Computed values

formula; symmetry; system; theory; remark; result; measured
WSe₃; No. 113; -; PET-MAD-S 1.6 (machine-learned potential); doubtful; volume per atom 38.7 A^3/atom; -
Hf₂N₂S; No. 194; -; DFT-PBE; without LO-TO splitting; highest phonon wavenumber at q = 0 (without LO–TO splitting) 626 cm^-1; -
Al₂CoTa; No. 119; -; MACE-MPA-0 (machine-learned potential); -; B0 166 GPa; -
Ta₃ZrSi₄; No. 36; -; MACE-MPA-0 (machine-learned potential); -; ΔEf -0.55 eV/atom; -
ordered Mo₀.₂₅W₀.₇₅S₂; No. 44; -3% biaxial strain in the (010) plane; PBE+D3(BJ); -; "hole conductivity effective mass (directional harmonic mean) 0.811 m0; strain energy per atom 31.50 meV atom⁻¹; average of the two in-plane principal stresses (tension taken as positive) -10.03 GPa"; -
MnP-type PtSi; -; -1% biaxial strain in the (001) plane; DFT-PBEsol; -; "length of lattice vector a 5.529 angstrom; cell length b 3.571 angstrom; lattice parameter c 5.972 angstrom; density ρ 12.57 g/cc; avg. NN distance rNN 2.417 angstrom; distance from platinum to the closest atom in its first coordination shell 2.417 angstrom"; "PtSi (oP8, Pnma): a = 5.93 Å (on the paper's own axes); unstrained PtSi (Pnma): density = 12.4 g/cm³ (300 K)"
CrTa₂N₃; No. 189; at 12 GPa; DFT-PBE; -; "N(E) within ~0.2 eV of EF 0.279 states/eV per atom; spin polarization ratio near the Fermi energy 57.87 %; max. atomic spin moment ms 1.300 μ_B"; -
PtTiSi; No. 62; -; DFT-PBEsol; -; volume per atom 14.5 A^3/atom; -
ordered Sc₀.₂₅Al₀.₇₅N; No. 6; -; DFT-PBE; -; volume per atom 11.5 A^3/atom; -
WTa₄S₁₀; -; freestanding sheet; DFT-PBEsol; -; N(E) within ~0.2 eV of EF 0.502 states/eV per atom; -
ordered ZnS₀.₇₅Se₀.₂₅; No. 156; -; HSE06@PBE; -; calculated electronic band gap 2.93 eV; -
B4NPAs2; Pmm2; at 1.5 GPa; GFN1-xTB (tight binding); -; volume per atom 13.8 A^3/atom; -
W2MoVS8; Pmm2; -; PBE+D3(BJ); -; ΔEf -0.97 eV/atom; -
diamond (C); -; -; PET-OMat-S (machine-learned potential); -; volume per atom 5.7 A^3/atom; volume = 5.67 Å³/atom (diffraction)
Sr2ZrTiO6; P4/mmm; at 10 GPa; DFT-PBE; -; lowest optical phonon frequency at Γ (imaginary shown as negative) -219.9 cm^-1; -
Ag2GaAlTe4; I-4; -; PET-MAD-S 1.6 (machine-learned potential); -; second-order elastic constant C44 22.84 GPa; -